{"compound": "rhombohedral silver chloride", "space_group": "R-3m", "system": "ε_biaxial = -3%, strain plane (111)", "method": "PBE", "calculated largest energy gap near the Fermi level [eV]": 0.817, "calculated gap between the highest occupied and lowest unoccupied levels [eV]": 0.817, "experimental value": "unstrained AgCl (Fm-3m): band gap = 3.0 eV"}
{"compound": "monoclinic gallium phosphide", "space_group": "C2/m", "system": "neutral phosphorus interstitial (P_i), -1% biaxial strain in the (11-20) plane, 36-atom supercell", "method": "HSE06", "calculated largest energy gap near the Fermi level [eV]": 0.371, "calculated gap between the highest occupied and lowest unoccupied levels [eV]": 0.000, "experimental value": "undoped GaP (zincblende, F-43m): band gap = 2.27 eV (300 K, indirect)"}